First-principles data

Task: estimate the DSH result for Ba2ZnH6 (P-3m1) (+2.4% biaxial strain in the (0001) plane, other dimensions held).
Answer: calculated band gap 3.2 eV

Q: What does PBEsol give for cubic MgO$_{2}$ (Pa$\bar{3}$) (remark: without LO-TO splitting)?
A: The top optical phonon is 904 cm⁻¹.

Task: estimate the PBEsol result for orthorhombic V$_{3}$Mo$_{2}$ (Fmmm).
Answer: volume 14 Å³ per atom

Task: estimate the N12 result for orthorhombic ZnTa$_{2}$O$_{6}$ (Imm2).
Answer: mean electron mass 0.80 electron masses

Task: estimate the PBEsol result for CMn₂ (P3̄m1, no. 164).
Answer: density of states within about 0.2 eV of the Fermi level 1.020 states/eV per atom, mean Fermi velocity 2.322 10⁵ m/s, spin polarisation near the Fermi level 39.08 % and largest spin moment on one atom 1.713 μB

Q: What does LAK give for tetragonal Mn$_{2}$CoZn (P4mm)?
A: The density of states within about 0.2 eV of the Fermi level is 0.621 states/eV per atom, the mean Fermi velocity is 3.111 10⁵ m/s, the spin polarisation near the Fermi level is -45.99 % and the largest spin moment on one atom is 3.924 μB.

Q: What does mTASK give for Sc2YAlO6 (R-3)?
A: The calculated band gap is 6.1 eV.

Task: estimate the r2SCAN+D3(BJ) result for trigonal HfSn$_{3}$S$_{3}$Se$_{5}$ (P3m1) (+0.5% uniaxial strain along [11-20]).
Answer: calculated smallest direct gap 1.188 eV

Task: estimate the PBEsol result for cubic MgF$_{2}$ (Pa$\bar{3}$) (remark: without LO-TO splitting).
Answer: top optical phonon 459 cm⁻¹
Measurements on MgF2 (P42/mnm) find a highest zone-centre phonon of 515 cm⁻¹ (polarized Raman scattering at room temperature).

Q: What does PBEsol+DMFT give for cubic ScTiMn$_{4}$ (F$\bar{4}$3m) (-1% biaxial strain in the (111) plane)?
A: The largest lasting moment of a d shell in the paramagnet is 0.669 μB, the largest instantaneous moment of a d shell is 2.124 μB and the mass enhancement of the quasiparticles is 1.610.

Q: What does MS-B86bl give for hexagonal Ta$_{4}$ZnC$_{2}$P (P$\bar{6}$m2)?
A: The density of states within about 0.2 eV of the Fermi level is 0.315 states/eV per atom.

Task: estimate the PBEsol result for monoclinic Y$_{4}$Zr$_{2}$CN$_{5}$ (C2/m).
Answer: longitudinal speed of sound in a polycrystal 7.718 km/s, transverse speed of sound in a polycrystal 4.689 km/s and elastic Debye temperature 646.6 K

Q: What does r2SCAN+D3(BJ) give for orthorhombic SrSeS (Cmcm) (remark: doubtful: two programs disagree under rev-vdW-DF2)?
A: The mean electron mass is 0.56 electron masses.

Q: What does evGW@r2SCAN give for cubic RhSbSe (P2$_{1}$3)?
A: The calculated band gap is 1.4 eV.

Q: What does PBEsol give for orthorhombic InAlPAs (P222$_{1}$)?
A: The energy of formation is -0.3 eV per atom.

Q: What does r2SCAN give for cubic Cr$_{8}$N (Fm$\bar{3}$m)?
A: The lowest optical phonon at the zone centre (negative if imaginary) is 18.72 cm⁻¹.